Relaxed structures from a DFT study of Au on Mo's site in MoS2 (P63/mmc)

They can include metastable forms and reference structures, such as a clean host or a free molecule. Learned potentials proposed many of the starting structures, and made any amorphous part.

A periodic cell (AuMo17S36, charge -3), relaxed in HSE06:
54
Lattice="9.5196 0 0 4.7598 8.2442 0 0 0 12.4361" pbc="T T T"
S 4.774 0.882 1.482
S 11.072 6.419 1.532
S 1.718 0.885 1.576
S 7.811 0.907 1.576
S 3.15 3.656 1.59
S 6.347 3.679 1.585
S 9.514 3.759 1.552
S 4.76 6.398 1.59
S 7.961 6.409 1.553
Au 9.511 1.233 3.126
Mo 3.306 1.802 3.109
Mo 6.205 1.837 3.112
Mo 4.748 4.577 3.108
Mo 7.941 4.627 3.099
Mo 11.086 4.649 3.101
Mo 6.428 7.234 3.114
Mo 12.601 7.229 3.112
Mo 9.519 7.34 3.107
S 3.144 3.66 4.621
S 6.354 3.684 4.625
S 9.518 3.734 4.635
S 4.758 6.394 4.636
S 1.727 0.872 4.656
S 4.767 0.879 4.738
S 7.795 0.899 4.659
S 7.967 6.399 4.66
S 11.069 6.41 4.682
S 3.175 1.832 7.79
S 6.347 1.827 7.79
S 9.522 1.833 7.788
S 4.762 4.579 7.784
S 7.933 4.575 7.786
S 11.102 4.577 7.786
S 6.343 7.32 7.792
S 9.52 7.325 7.789
S 12.692 7.327 7.788
Mo 1.591 0.915 9.325
Mo 4.763 0.914 9.328
Mo 7.939 0.92 9.328
Mo 3.178 3.669 9.327
Mo 6.348 3.663 9.328
Mo 9.521 3.668 9.329
Mo 4.76 6.41 9.328
Mo 7.933 6.407 9.329
Mo 11.107 6.41 9.327
S 3.174 1.832 10.864
S 6.347 1.829 10.868
S 9.524 1.831 10.867
S 4.762 4.579 10.87
S 7.93 4.575 10.869
S 11.105 4.578 10.868
S 6.343 7.324 10.864
S 9.522 7.324 10.868
S 12.691 7.327 10.865

A periodic cell (AuMo17S36, charge -1, net moment 2 μB), relaxed in HSE06:
54
Lattice="9.5196 0 0 4.7598 8.2442 0 0 0 12.4361" pbc="T T T"
S 4.781 0.871 1.495
S 7.968 6.391 1.545
S 11.083 6.416 1.549
S 1.744 0.85 1.552
S 7.822 0.923 1.577
S 3.127 3.646 1.602
S 6.33 3.683 1.582
S 9.51 3.763 1.554
S 4.752 6.407 1.593
Au 9.54 1.295 3.107
Mo 3.298 1.773 3.108
Mo 6.221 1.85 3.11
Mo 4.738 4.575 3.109
Mo 7.897 4.611 3.11
Mo 11.052 4.645 3.109
Mo 6.448 7.237 3.109
Mo 9.525 7.322 3.109
Mo 12.615 7.277 3.108
S 7.824 0.924 4.638
S 3.127 3.645 4.615
S 6.329 3.683 4.638
S 4.751 6.407 4.625
S 1.74 0.852 4.662
S 4.777 0.869 4.723
S 9.511 3.763 4.666
S 7.968 6.392 4.674
S 11.084 6.416 4.669
S 3.174 1.829 7.794
S 6.346 1.83 7.794
S 9.519 1.829 7.791
S 4.757 4.577 7.791
S 7.933 4.575 7.791
S 11.104 4.575 7.79
S 6.344 7.322 7.794
S 9.52 7.324 7.794
S 12.692 7.325 7.792
Mo 1.589 0.915 9.327
Mo 4.763 0.915 9.328
Mo 7.937 0.916 9.327
Mo 3.175 3.664 9.327
Mo 6.348 3.666 9.328
Mo 9.522 3.664 9.327
Mo 4.761 6.41 9.327
Mo 7.935 6.409 9.327
Mo 11.109 6.409 9.327
S 3.172 1.829 10.861
S 6.347 1.829 10.862
S 9.52 1.829 10.863
S 4.757 4.577 10.863
S 7.933 4.575 10.863
S 11.105 4.575 10.864
S 6.345 7.323 10.861
S 9.52 7.322 10.86
S 12.692 7.324 10.862

A periodic cell (AuMo17S36, net moment 3 μB), relaxed in HSE06:
54
Lattice="9.5196 0 0 4.7598 8.2442 0 0 0 12.4361" pbc="T T T"
S 1.711 0.855 1.545
S 4.763 0.877 1.527
S 9.505 3.779 1.548
S 7.957 6.407 1.547
S 7.821 0.894 1.55
S 3.147 3.653 1.592
S 6.356 3.667 1.591
S 4.755 6.394 1.584
S 11.085 6.408 1.552
Au 9.513 1.331 3.1
Mo 3.251 1.797 3.108
Mo 6.254 1.816 3.109
Mo 4.749 4.57 3.11
Mo 7.945 4.631 3.114
Mo 11.075 4.627 3.112
Mo 6.42 7.251 3.108
Mo 9.519 7.318 3.11
Mo 12.626 7.266 3.107
S 3.148 3.652 4.628
S 6.354 3.665 4.63
S 4.755 6.396 4.633
S 1.704 0.86 4.665
S 4.762 0.877 4.69
S 7.827 0.898 4.659
S 9.505 3.787 4.682
S 7.955 6.412 4.673
S 11.087 6.412 4.667
S 3.173 1.828 7.794
S 6.346 1.828 7.794
S 9.52 1.829 7.793
S 4.759 4.576 7.792
S 7.932 4.575 7.793
S 11.105 4.575 7.792
S 6.345 7.322 7.794
S 9.519 7.323 7.795
S 12.693 7.323 7.793
Mo 1.589 0.915 9.327
Mo 4.763 0.914 9.328
Mo 7.938 0.915 9.327
Mo 3.176 3.664 9.327
Mo 6.349 3.664 9.327
Mo 9.523 3.664 9.327
Mo 4.763 6.41 9.328
Mo 7.936 6.409 9.327
Mo 11.11 6.41 9.327
S 3.173 1.828 10.861
S 6.347 1.828 10.861
S 9.52 1.829 10.862
S 4.759 4.575 10.862
S 7.933 4.575 10.861
S 11.106 4.575 10.861
S 6.346 7.322 10.86
S 9.52 7.322 10.86
S 12.692 7.323 10.861

A periodic cell (AuMo17S36, charge +1), relaxed in DD-RSH-CAM with forces of up to 0.12 eV/Å left:
54
Lattice="9.5196 0 0 4.7598 8.2442 0 0 0 12.4361" pbc="T T T"
S 1.794 0.791 1.521
S 9.472 3.797 1.536
S 7.968 6.403 1.522
S 4.789 0.9 1.551
S 7.887 0.975 1.589
S 3.121 3.649 1.589
S 6.284 3.707 1.561
S 4.747 6.44 1.588
S 11.1 6.425 1.562
Au 9.633 1.359 3.129
Mo 3.233 1.797 3.113
Mo 6.269 1.905 3.11
Mo 4.713 4.599 3.108
Mo 7.849 4.624 3.101
Mo 11.012 4.616 3.1
Mo 6.465 7.252 3.112
Mo 9.528 7.317 3.108
Mo 12.631 7.327 3.11
S 7.871 0.964 4.643
S 3.118 3.653 4.626
S 4.745 6.435 4.633
S 11.097 6.415 4.65
S 1.804 0.784 4.716
S 4.791 0.897 4.67
S 6.288 3.71 4.652
S 9.473 3.779 4.659
S 7.974 6.391 4.691
S 3.175 1.841 7.796
S 6.345 1.843 7.796
S 9.521 1.842 7.793
S 4.755 4.591 7.795
S 7.931 4.589 7.795
S 11.104 4.59 7.793
S 6.345 7.335 7.797
S 9.52 7.338 7.796
S 12.691 7.338 7.793
Mo 1.59 0.929 9.328
Mo 4.764 0.929 9.329
Mo 7.938 0.93 9.327
Mo 3.174 3.679 9.327
Mo 6.347 3.679 9.328
Mo 9.523 3.678 9.327
Mo 4.76 6.426 9.329
Mo 7.937 6.424 9.328
Mo 11.109 6.425 9.328
S 3.173 1.842 10.861
S 6.347 1.842 10.861
S 9.52 1.842 10.861
S 4.755 4.591 10.861
S 7.932 4.589 10.859
S 11.104 4.59 10.861
S 6.345 7.336 10.859
S 9.521 7.336 10.86
S 12.689 7.34 10.861

A periodic cell (AuMo17S36, net moment 1 μB), relaxed in DD-RSH-CAM:
54
Lattice="9.5196 0 0 4.7598 8.2442 0 0 0 12.4361" pbc="T T T"
S 1.766 0.815 1.541
S 4.777 0.871 1.524
S 7.974 6.38 1.532
S 7.821 0.915 1.57
S 3.144 3.653 1.592
S 6.317 3.682 1.574
S 9.486 3.745 1.555
S 4.752 6.423 1.589
S 11.081 6.382 1.565
Au 9.556 1.301 3.102
Mo 3.271 1.797 3.108
Mo 6.243 1.863 3.11
Mo 4.74 4.584 3.109
Mo 7.877 4.611 3.113
Mo 11.057 4.592 3.113
Mo 6.465 7.244 3.107
Mo 9.518 7.299 3.11
Mo 12.611 7.287 3.107
S 7.827 0.919 4.64
S 3.146 3.651 4.629
S 6.315 3.681 4.648
S 4.752 6.424 4.628
S 1.76 0.82 4.67
S 4.774 0.87 4.694
S 9.488 3.753 4.675
S 7.972 6.384 4.688
S 11.084 6.386 4.654
S 3.173 1.822 7.795
S 6.345 1.823 7.795
S 9.519 1.822 7.792
S 4.757 4.572 7.793
S 7.931 4.569 7.794
S 11.104 4.569 7.791
S 6.345 7.316 7.796
S 9.52 7.317 7.795
S 12.691 7.318 7.793
Mo 1.589 0.909 9.327
Mo 4.763 0.909 9.328
Mo 7.937 0.91 9.327
Mo 3.174 3.659 9.327
Mo 6.348 3.659 9.328
Mo 9.522 3.658 9.327
Mo 4.761 6.405 9.328
Mo 7.936 6.403 9.327
Mo 11.109 6.403 9.327
S 3.173 1.822 10.86
S 6.346 1.822 10.86
S 9.519 1.822 10.862
S 4.756 4.571 10.861
S 7.932 4.568 10.861
S 11.104 4.568 10.862
S 6.345 7.316 10.859
S 9.52 7.315 10.86
S 12.69 7.318 10.861

A periodic cell (AuMo17S36, charge -2, net moment 1 μB), relaxed in DD-RSH-CAM:
54
Lattice="9.5196 0 0 4.7598 8.2442 0 0 0 12.4361" pbc="T T T"
S 4.764 0.877 1.494
S 7.969 6.397 1.547
S 1.734 0.875 1.565
S 7.791 0.906 1.569
S 3.164 3.668 1.587
S 6.346 3.68 1.584
S 9.501 3.74 1.554
S 4.759 6.418 1.591
S 11.074 6.388 1.557
Au 9.51 1.269 3.11
Mo 3.295 1.824 3.108
Mo 6.205 1.843 3.111
Mo 4.755 4.587 3.108
Mo 7.923 4.621 3.107
Mo 11.097 4.604 3.109
Mo 6.453 7.252 3.11
Mo 9.511 7.321 3.108
Mo 12.603 7.26 3.108
S 7.79 0.907 4.648
S 3.164 3.668 4.63
S 6.347 3.682 4.632
S 4.758 6.418 4.628
S 1.73 0.875 4.651
S 4.758 0.874 4.724
S 9.503 3.736 4.662
S 7.97 6.396 4.67
S 11.075 6.388 4.659
S 3.175 1.83 7.793
S 6.346 1.83 7.794
S 9.519 1.831 7.79
S 4.759 4.579 7.788
S 7.934 4.575 7.788
S 11.103 4.575 7.788
S 6.345 7.322 7.793
S 9.52 7.325 7.793
S 12.692 7.325 7.792
Mo 1.589 0.916 9.327
Mo 4.763 0.916 9.329
Mo 7.938 0.917 9.328
Mo 3.175 3.666 9.327
Mo 6.349 3.666 9.327
Mo 9.522 3.665 9.328
Mo 4.762 6.411 9.327
Mo 7.936 6.408 9.327
Mo 11.109 6.408 9.328
S 3.173 1.83 10.863
S 6.348 1.83 10.863
S 9.521 1.829 10.865
S 4.759 4.578 10.866
S 7.933 4.575 10.866
S 11.103 4.575 10.867
S 6.346 7.324 10.862
S 9.52 7.321 10.863
S 12.692 7.324 10.863

A periodic cell (AuMo17S36, charge -3), relaxed in DD-RSH-CAM:
54
Lattice="9.5196 0 0 4.7598 8.2442 0 0 0 12.4361" pbc="T T T"
S 4.775 0.881 1.481
S 9.513 3.761 1.549
S 11.072 6.418 1.532
S 1.725 0.882 1.572
S 7.805 0.905 1.572
S 3.149 3.656 1.59
S 6.348 3.679 1.585
S 4.76 6.4 1.591
S 7.961 6.409 1.552
Au 9.511 1.244 3.126
Mo 3.307 1.802 3.109
Mo 6.205 1.837 3.112
Mo 4.748 4.578 3.108
Mo 7.942 4.628 3.099
Mo 11.084 4.648 3.101
Mo 6.43 7.235 3.114
Mo 12.6 7.23 3.112
Mo 9.519 7.339 3.107
S 3.143 3.66 4.621
S 6.355 3.685 4.624
S 9.517 3.737 4.639
S 4.758 6.395 4.635
S 1.734 0.87 4.659
S 4.767 0.878 4.738
S 7.789 0.898 4.662
S 7.967 6.399 4.661
S 11.069 6.41 4.681
S 3.175 1.832 7.791
S 6.347 1.826 7.79
S 9.522 1.833 7.788
S 4.762 4.579 7.784
S 7.933 4.574 7.785
S 11.102 4.576 7.786
S 6.342 7.319 7.792
S 9.52 7.324 7.789
S 12.692 7.327 7.788
Mo 1.592 0.914 9.325
Mo 4.763 0.913 9.328
Mo 7.94 0.92 9.328
Mo 3.179 3.67 9.327
Mo 6.347 3.663 9.328
Mo 9.52 3.669 9.329
Mo 4.759 6.409 9.328
Mo 7.933 6.407 9.329
Mo 11.107 6.41 9.327
S 3.174 1.832 10.863
S 6.346 1.828 10.868
S 9.524 1.831 10.866
S 4.762 4.579 10.871
S 7.93 4.574 10.868
S 11.105 4.577 10.868
S 6.343 7.324 10.864
S 9.522 7.323 10.868
S 12.69 7.327 10.865

A periodic cell (AuMo17S36, charge -1, net moment 2 μB), relaxed in DD-RSH-CAM:
54
Lattice="9.5196 0 0 4.7598 8.2442 0 0 0 12.4361" pbc="T T T"
S 1.751 0.847 1.549
S 4.782 0.87 1.494
S 7.968 6.391 1.544
S 11.083 6.416 1.549
S 7.817 0.921 1.573
S 3.126 3.646 1.603
S 6.33 3.683 1.582
S 9.509 3.766 1.55
S 4.751 6.408 1.593
Au 9.54 1.303 3.107
Mo 3.299 1.772 3.108
Mo 6.222 1.849 3.111
Mo 4.738 4.575 3.109
Mo 7.898 4.612 3.11
Mo 11.049 4.644 3.109
Mo 6.449 7.237 3.109
Mo 9.525 7.322 3.109
Mo 12.615 7.278 3.108
S 7.818 0.922 4.642
S 3.126 3.645 4.615
S 6.33 3.683 4.638
S 4.751 6.408 4.625
S 1.746 0.849 4.666
S 4.778 0.868 4.725
S 9.51 3.766 4.67
S 7.969 6.392 4.675
S 11.084 6.416 4.668
S 3.174 1.829 7.794
S 6.346 1.83 7.795
S 9.519 1.829 7.791
S 4.757 4.577 7.791
S 7.933 4.575 7.791
S 11.104 4.575 7.79
S 6.344 7.322 7.794
S 9.519 7.324 7.794
S 12.692 7.324 7.792
Mo 1.589 0.915 9.327
Mo 4.763 0.915 9.328
Mo 7.938 0.916 9.327
Mo 3.175 3.664 9.327
Mo 6.348 3.666 9.328
Mo 9.522 3.664 9.327
Mo 4.761 6.41 9.327
Mo 7.935 6.409 9.327
Mo 11.109 6.409 9.327
S 3.172 1.828 10.861
S 6.347 1.829 10.861
S 9.52 1.829 10.863
S 4.757 4.577 10.863
S 7.932 4.574 10.863
S 11.104 4.575 10.864
S 6.345 7.322 10.86
S 9.52 7.321 10.86
S 12.692 7.324 10.861

A periodic cell (AuMo17S36, net moment 3 μB), relaxed in DD-RSH-CAM:
54
Lattice="9.5196 0 0 4.7598 8.2442 0 0 0 12.4361" pbc="T T T"
S 1.717 0.853 1.542
S 4.764 0.877 1.526
S 7.816 0.893 1.547
S 9.505 3.783 1.543
S 7.957 6.407 1.547
S 3.147 3.654 1.592
S 6.356 3.668 1.591
S 4.754 6.395 1.585
S 11.084 6.408 1.552
Au 9.513 1.338 3.101
Mo 3.251 1.797 3.108
Mo 6.254 1.817 3.109
Mo 4.749 4.569 3.11
Mo 7.946 4.63 3.113
Mo 11.074 4.626 3.112
Mo 6.422 7.251 3.108
Mo 9.52 7.318 3.11
Mo 12.625 7.267 3.107
S 3.148 3.652 4.628
S 6.354 3.666 4.63
S 4.754 6.396 4.632
S 1.71 0.858 4.668
S 4.762 0.876 4.691
S 7.822 0.897 4.663
S 9.505 3.79 4.685
S 7.956 6.411 4.673
S 11.087 6.411 4.667
S 3.173 1.827 7.795
S 6.346 1.827 7.795
S 9.52 1.828 7.793
S 4.759 4.576 7.793
S 7.932 4.575 7.793
S 11.105 4.575 7.792
S 6.345 7.322 7.795
S 9.519 7.323 7.795
S 12.693 7.323 7.793
Mo 1.589 0.915 9.327
Mo 4.763 0.914 9.328
Mo 7.938 0.915 9.327
Mo 3.176 3.664 9.327
Mo 6.349 3.664 9.327
Mo 9.523 3.664 9.327
Mo 4.763 6.41 9.328
Mo 7.936 6.409 9.327
Mo 11.11 6.409 9.327
S 3.173 1.828 10.86
S 6.347 1.827 10.86
S 9.52 1.828 10.861
S 4.759 4.575 10.862
S 7.932 4.575 10.861
S 11.105 4.575 10.861
S 6.346 7.322 10.86
S 9.52 7.321 10.859
S 12.692 7.323 10.86

A periodic cell (AuMo17S36, charge -1), relaxed in HSE06:
54
Lattice="9.5196 0 0 4.7598 8.2442 0 0 0 12.4361" pbc="T T T"
S 4.753 0.882 1.515
S 7.969 6.406 1.54
S 1.719 0.866 1.566
S 7.79 0.886 1.563
S 3.175 3.671 1.587
S 6.356 3.678 1.585
S 9.498 3.747 1.568
S 4.757 6.42 1.586
S 11.073 6.38 1.56
Au 9.502 1.27 3.107
Mo 3.27 1.831 3.108
Mo 6.223 1.84 3.11
Mo 4.765 4.591 3.109
Mo 7.934 4.639 3.11
Mo 11.103 4.597 3.11
Mo 6.449 7.252 3.109
Mo 9.514 7.315 3.109
Mo 12.604 7.26 3.108
S 1.716 0.867 4.649
S 3.176 3.67 4.632
S 6.356 3.677 4.634
S 4.758 6.42 4.631
S 4.75 0.88 4.703
S 7.792 0.888 4.651
S 9.499 3.748 4.654
S 7.969 6.407 4.678
S 11.075 6.382 4.658
S 3.174 1.83 7.794
S 6.346 1.83 7.794
S 9.519 1.83 7.791
S 4.76 4.578 7.791
S 7.933 4.576 7.79
S 11.105 4.575 7.79
S 6.346 7.323 7.794
S 9.521 7.325 7.793
S 12.692 7.324 7.792
Mo 1.589 0.916 9.327
Mo 4.763 0.916 9.328
Mo 7.937 0.916 9.327
Mo 3.176 3.665 9.327
Mo 6.35 3.666 9.328
Mo 9.522 3.665 9.327
Mo 4.762 6.411 9.327
Mo 7.937 6.41 9.327
Mo 11.109 6.409 9.327
S 3.173 1.83 10.862
S 6.347 1.829 10.862
S 9.52 1.829 10.863
S 4.759 4.578 10.864
S 7.934 4.576 10.864
S 11.105 4.575 10.864
S 6.346 7.324 10.861
S 9.521 7.322 10.861
S 12.692 7.324 10.862

A periodic cell (AuMo17S36, charge -1), relaxed in DD-RSH-CAM with forces of up to 0.13 eV/Å left:
54
Lattice="9.5196 0 0 4.7598 8.2442 0 0 0 12.4361" pbc="T T T"
S 4.755 0.881 1.511
S 7.974 6.399 1.54
S 1.73 0.87 1.576
S 7.782 0.892 1.569
S 3.182 3.678 1.583
S 6.348 3.68 1.582
S 9.488 3.73 1.565
S 4.761 6.433 1.588
S 11.07 6.366 1.569
Au 9.504 1.273 3.107
Mo 3.281 1.842 3.109
Mo 6.214 1.851 3.11
Mo 4.767 4.599 3.109
Mo 7.918 4.633 3.11
Mo 11.112 4.573 3.111
Mo 6.46 7.261 3.108
Mo 9.509 7.314 3.109
Mo 12.599 7.264 3.107
S 1.727 0.872 4.639
S 7.784 0.894 4.644
S 3.184 3.677 4.637
S 6.348 3.68 4.637
S 4.761 6.433 4.629
S 11.072 6.368 4.649
S 4.753 0.879 4.707
S 9.489 3.733 4.659
S 7.973 6.4 4.679
S 3.174 1.83 7.795
S 6.346 1.83 7.794
S 9.519 1.829 7.791
S 4.759 4.579 7.791
S 7.933 4.576 7.791
S 11.105 4.575 7.79
S 6.346 7.323 7.794
S 9.521 7.325 7.794
S 12.692 7.324 7.793
Mo 1.589 0.916 9.327
Mo 4.763 0.916 9.328
Mo 7.937 0.916 9.327
Mo 3.176 3.666 9.327
Mo 6.35 3.666 9.328
Mo 9.523 3.664 9.327
Mo 4.763 6.412 9.327
Mo 7.937 6.41 9.327
Mo 11.11 6.409 9.327
S 3.173 1.829 10.861
S 6.347 1.829 10.862
S 9.52 1.829 10.863
S 4.759 4.578 10.863
S 7.933 4.575 10.863
S 11.105 4.574 10.863
S 6.346 7.323 10.86
S 9.521 7.322 10.861
S 12.692 7.324 10.861
